Simulation summary

zinc-blende OSr | N12 (remark: doubtful) | Poisson's ratio (Hill average): 0.387 | longitudinal speed of sound in a polycrystal: 4.654 km/s; vs measured: OSr (phase not stated): Poisson's ratio = 0.208 (160 K, Hill average of single-crystal elastic constants); OSr (rock salt, Fm-3m): longitudinal speed of sound = 5.674 km/s (single crystal, 300 K, Hill average from single-crystal constants, ultrasonic pulse)
Br6TiZn [Fm-3m, #225] | PBEsol | Poisson's ratio (Hill average): 0.323 | longitudinal speed of sound in a polycrystal: 3.893 km/s | transverse speed of sound in a polycrystal: 1.992 km/s | elastic Debye temperature: 208.1 K
RhPd7 [Fm-3m] | PBEsol | Poisson's ratio (Hill average): 0.360 | longitudinal speed of sound in a polycrystal: 4.991 km/s | transverse speed of sound in a polycrystal: 2.333 km/s | elastic Debye temperature: 321.5 K
Pb2AlNbO6 [Fm-3m] | LDA | Poisson's ratio (Hill average): 0.282 | longitudinal speed of sound in a polycrystal: 6.105 km/s | transverse speed of sound in a polycrystal: 3.365 km/s | elastic Debye temperature: 493.0 K
Mg2Si [Fm-3m, #225] | r2SCAN | Poisson's ratio (Hill average): 0.161 | longitudinal speed of sound in a polycrystal: 7.982 km/s | transverse speed of sound in a polycrystal: 5.074 km/s | elastic Debye temperature: 601.0 K; vs measured: Poisson's ratio = 0.18, Debye temperature = 578 K (from elastic constants, from measured elastic constants)
H6PdRb2 [Fm-3m, #225] | r2SCAN | Poisson's ratio (Hill average): 0.289 | longitudinal speed of sound in a polycrystal: 2.884 km/s | transverse speed of sound in a polycrystal: 1.570 km/s | elastic Debye temperature: 201.9 K
OPb [Fm-3m, #225], at the lattice parameters of BaO | r2SCAN | Poisson's ratio (Hill average): 0.260 | longitudinal speed of sound in a polycrystal: 2.798 km/s | transverse speed of sound in a polycrystal: 1.594 km/s | elastic Debye temperature: 190.4 K
ClRb [Fm-3m, #225], at the lattice parameters of KCl | PBEsol | Poisson's ratio (Hill average): 0.361; vs measured: unstrained ClRb (cubic, Fm-3m): Poisson's ratio = 0.29 (293 K, polycrystalline average calculated from single-crystal elastic data)
HfPbPd [F-43m, #216] | PBEsol | Poisson's ratio (Hill average): 0.315 | longitudinal speed of sound in a polycrystal: 3.945 km/s | transverse speed of sound in a polycrystal: 2.051 km/s | elastic Debye temperature: 245.9 K
B4As3N [P-43m] | r2SCAN | Poisson's ratio (Hill average): 0.146 | Vickers hardness (empirical estimate): 23.66 GPa | longitudinal speed of sound in a polycrystal: 8.634 km/s | transverse speed of sound in a polycrystal: 5.558 km/s | elastic Debye temperature: 804.0 K
Mg6O8Sn [Fm-3m, #225] | r2SCAN | Poisson's ratio (Hill average): 0.209 | longitudinal speed of sound in a polycrystal: 8.133 km/s | transverse speed of sound in a polycrystal: 4.934 km/s | elastic Debye temperature: 745.5 K
CaO4Y2 [Fd-3m, #227] | PBEsol | Poisson's ratio (Hill average): 0.322 | longitudinal speed of sound in a polycrystal: 6.548 km/s | transverse speed of sound in a polycrystal: 3.358 km/s | elastic Debye temperature: 449.0 K
CdHfNi4 [F-43m, #216] | PBEsol | Poisson's ratio (Hill average): 0.303 | longitudinal speed of sound in a polycrystal: 5.209 km/s | transverse speed of sound in a polycrystal: 2.768 km/s | elastic Debye temperature: 391.8 K
S2Se2SnV [P-3m1, #164] | rVV10 | Poisson's ratio (Hill average): 0.279
BaHfNaNbO6 [F-43m, #216] | PBEsol | Poisson's ratio (Hill average): 0.259 | longitudinal speed of sound in a polycrystal: 6.985 km/s | transverse speed of sound in a polycrystal: 3.982 km/s | elastic Debye temperature: 555.9 K
antifluorite CMg2 | optB86b-vdW | Poisson's ratio (Hill average): 0.159 | longitudinal speed of sound in a polycrystal: 9.063 km/s | transverse speed of sound in a polycrystal: 5.770 km/s | elastic Debye temperature: 795.8 K
MoNb4Ti [F-43m, #216] | HSE06 | Poisson's ratio (Hill average): 0.395 | longitudinal speed of sound in a polycrystal: 5.438 km/s | transverse speed of sound in a polycrystal: 2.268 km/s | elastic Debye temperature: 292.0 K
SrGeH6 [Fm-3m] | HSE06 | Poisson's ratio (Hill average): 0.298 | longitudinal speed of sound in a polycrystal: 4.614 km/s | transverse speed of sound in a polycrystal: 2.476 km/s | elastic Debye temperature: 324.4 K
AlNbRh4 [F-43m, #216] | HSE06 | Poisson's ratio (Hill average): 0.355 | longitudinal speed of sound in a polycrystal: 5.897 km/s | transverse speed of sound in a polycrystal: 2.797 km/s | elastic Debye temperature: 380.0 K
BiZr [P213, #198] | PBEsol | Poisson's ratio (Hill average): 0.281 | longitudinal speed of sound in a polycrystal: 4.039 km/s | transverse speed of sound in a polycrystal: 2.230 km/s | elastic Debye temperature: 257.3 K
NaLaTa2O6 [Fm-3m] | PBEsol | Poisson's ratio (Hill average): 0.344 | longitudinal speed of sound in a polycrystal: 6.177 km/s | transverse speed of sound in a polycrystal: 3.012 km/s | elastic Debye temperature: 431.5 K
cubic KO3Ta | HSE06 | Poisson's ratio (Hill average): 0.234 | longitudinal speed of sound in a polycrystal: 7.495 km/s | transverse speed of sound in a polycrystal: 4.415 km/s | elastic Debye temperature: 624.8 K; vs measured: Poisson's ratio = 0.27, Debye temperature = 594 K (cubic perovskite, from elastic constants, low-temperature limit)
FeIr2Mo [Pmmm, #47], at the lattice parameters of CrFeIr2 | PBEsol | Poisson's ratio (Hill average): 0.285 | longitudinal speed of sound in a polycrystal: 6.333 km/s | transverse speed of sound in a polycrystal: 3.473 km/s | elastic Debye temperature: 494.4 K
CdCu4Y [F-43m, #216] | PBEsol | Poisson's ratio (Hill average): 0.300 | longitudinal speed of sound in a polycrystal: 4.739 km/s | transverse speed of sound in a polycrystal: 2.532 km/s | elastic Debye temperature: 341.6 K